First-principles data

Task: estimate the hybrid DFT (HSE06) result for cubic BaBiS3 (barium bismuth sulfide) (Pm-3m).
Answer: bulk modulus 57 GPa

Task: estimate the HSE06+D3(BJ) result for PbH3BrClF (Pnma) (at 1 GPa).
Answer: theoretical smallest direct gap 4.051 eV and hole mass (harmonic mean over directions) 2.389 m_e

Task: estimate the HSE06+D3 result for rhombohedral Ga2TeS (R3m) (uniaxial [1-100] strain of -3%).
Answer: volume 26.0 Å³/atom

Q: What does hybrid DFT (HSE06) give for orthorhombic Mg2GaSbN4 (Pmc21)?
A: The volume is 12.9 Å³/atom.

Q: What does r2SCAN+D3(BJ) give for monoclinic Hf2Zr2S5Se3 (Pm) (shear strain of +3% between the [100] and [010] directions)?
A: The mean distance to the nearest neighbour is 2.566 Å, the shortest distance from S to its first shell of neighbours is 2.523 Å and the longest distance from S to its first shell of neighbours is 2.583 Å.

Q: What does hybrid DFT (HSE06) give for tetragonal barium metatitanate (remark: doubtful: it includes the strain energy of another functional's geometry)?
A: The formation energy is -3.28 eV/atom.
Experimentally, it has a formation enthalpy of -1659.8 kJ/mol (298 K).

Task: estimate the DFT-PBEsol result for orthorhombic Mn-Co-Au compound Mn2Co3Au3 (Pmmm).
Answer: density 13.51 g/cm³, mean distance to the nearest neighbour 2.610 Å, lattice constant a 3.789 Å, lattice constant b 3.794 Å, lattice constant c 7.503 Å and mean distance from the Co site to its 12 nearest neighbours 2.656 Å

Q: What does WC give for trigonal VSiGe (P3112)?
A: The density of states within about 0.2 eV of the Fermi level is 0.607 states/eV per atom.

Task: estimate the DFT (LDA) result for Ta3VS6Se2 (P3m1).
Answer: density of states within about 0.4 eV of the Fermi level 0.635 states/eV per atom, spin polarisation near the Fermi level -3.52 % and largest spin moment on one atom 0.703 μB

Task: estimate the SOGGA result for rhombohedral Ba2CoB2O6 (R-3m).
Answer: formation energy -2.36 eV/atom

Task: estimate the rev-vdW-DF2 result for monoclinic Hf2STe3 (C2/m).
Answer: volume 29.4 Å³/atom

Task: estimate the r2SCAN+rVV10 result for monoclinic C5FeO5 (C2/c).
Answer: lattice constant a 11.45 Å, lattice constant b 6.612 Å, lattice constant c 9.019 Å, density 2.008 g/cm³, mean distance to the nearest neighbour 1.201 Å and β of the conventional cell 108.4 °
When it is measured, a = 11.71, b = 6.8, c = 9.28 Å (X-ray diffraction, on the paper's own axes).

Task: estimate the DFT (LDA) result for triclinic C14H16As2S6 (P-1) (at 4 GPa).
Answer: theoretical band gap 0.41 eV

Q: What does DFT (r2SCAN) give for stannite CZSiS (I-42m) ((110) in-plane biaxial strain of -0.8%)?
A: The median energy of the optical transitions is 6.078 eV, the energy relative to the unstrained cell is 1.260 meV/atom and the mean in-plane stress, positive in tension is -1.285 GPa.

Q: What does DFT (LDA) give for orthorhombic Fe-Co-Ni compound Fe3Co4Ni5 (Pmm2)?
A: The density of states within about 0.4 eV of the Fermi level is 1.085 states/eV per atom, the spin polarisation near the Fermi level is -22.06 % and the largest spin moment on one atom is 2.599 μB.

Task: estimate the DFT (LDA) result for triclinic tellurium(I) iodide (TeI) (P-1).
Answer: hole mass (harmonic mean over directions) 0.988 m_e

Q: What does DFT-PBEsol give for orthorhombic BaNiO2 (barium nickel oxide) (Cmcm) ((100) in-plane biaxial strain of +2.4%) (remark: doubtful: two programs disagree under PBEsol)?
A: The energy relative to the unstrained cell is 9.275 meV/atom.

Q: What does rVV10 give for trigonal VMo3S7Se (P3m1) (constrained to the VSn3S7Se lattice) (remark: doubtful)?
A: The net magnetic moment is 0.13 μB/atom.

Q: What does optB88-vdW give for rhombohedral Ir-Sn compound IrSn (R-3m)?
A: The volume is 18.6 Å³/atom.
When IrSn (P63/mmc) is measured, the volume is 19.05 Å³/atom (diffraction).

Q: What does WC give for tetragonal Zr4N2O5 (I4cm) (remark: doubtful: it includes the strain energy of another functional's geometry)?
A: The formation energy is -3.10 eV/atom.

Task: estimate the HSE06+D3 result for monoclinic C7H4BrNS (P21) (at 1.5 GPa).
Answer: theoretical band gap 3.25 eV

Q: What does SCAN+rVV10 give for rhombohedral Ba4O3 (barium oxide) (R-3m)?
A: The density of states within about 0.2 eV of the Fermi level is 0.367 states/eV per atom.

Task: estimate the DFT-PBEsol result for rhombohedral Zr4CrN5 (zirconium chromium nitride) (R-3m).
Answer: formation energy -1.67 eV/atom

Task: estimate the DFT (r2SCAN) result for tetragonal LiZn2GaS4 (lithium zinc gallium sulfide) (I-42m).
Answer: theoretical band gap 3.12 eV